BaSrZnWO6 (space group F-43m) was studied in DFT-PBEsol, where its E_form equals -2.55 eV per atom. ScNbB₂ (space group Pmn2₁) was studied in PET-MAD-S 1.6 (machine-learned potential), where its E_form equals -0.77 eV per atom. Within PBE+D3(BJ), TiSnSe₄ (space group P2/m) is found to have an E_form of -0.68 eV per atom. Y₂AsPO₈ (space group I-4m2) was studied in DFT-PBE (remark: doubtful: it includes the strain energy of another functional's geometry), where its E_form equals -2.66 eV per atom. Within PET-OMat-S (machine-learned potential), Hf5Zr2N7 (space group R-3m) is found to have an E_form of -1.82 eV per atom. Within SevenNet-0+D3(BJ) (machine-learned potential), KRbSn₂O₃ (space group R-3m) is found to have an E_form of -1.54 eV per atom. Within DFT-PBE, WCrN₂ (space group I4mm) is found to have an E_form of -0.02 eV per atom. MgCdZn₆O₈ (space group Imm2) was studied in DFT-PBEsol, where its E_form equals -1.60 eV per atom. An atomically thin sheet of ordered W₀.₂₅Mo₀.₇₅S₂ (space group Cm) (layer number N = 1) was studied in DFT (LDA) (remark: doubtful: it includes the strain energy of another functional's geometry), where its E_form equals -1.04 eV per atom. orthorhombic BaSi2 (space group Pnma) was studied in DFT (LDA) (remark: doubtful: it includes the strain energy of another functional's geometry), where its E_form equals -0.37 eV per atom. Experiment gives it a formation enthalpy of -140 kJ/mol (powder, Knudsen effusion vapour pressures). Within DFT-PBE, ordered PtGe₀.₅Si₀.₅ (space group P2₁/m) (remark: doubtful: it includes the strain energy of another functional's geometry) is found to have an E_form of -0.56 eV per atom. Within DFT (LDA), scheelite-type hafnium germanate (remark: doubtful: it includes the strain energy of another functional's geometry) is found to have an E_form of -3.00 eV per atom. InBiSc₂Te₆ (space group Pm) was studied in DFT (LDA) (remark: doubtful: it includes the strain energy of another functional's geometry), where its E_form equals -0.69 eV per atom. Within DFT-PBE, PtNiSi2 (space group Pmc21) is found to have an E_form of -0.59 eV per atom. Within MACE-MPA-0 (machine-learned potential), ordered InAs₀.₂₅P₀.₇₅ (space group P-43m) is found to have an E_form of -0.23 eV per atom. alpha-lithia was studied in DFT-PBEsol (remark: doubtful: it includes the strain energy of another functional's geometry), where its E_form equals -1.87 eV per atom. As measured, it has a formation enthalpy of -598 kJ/mol (298 K, Kubaschewski thermochemical tables).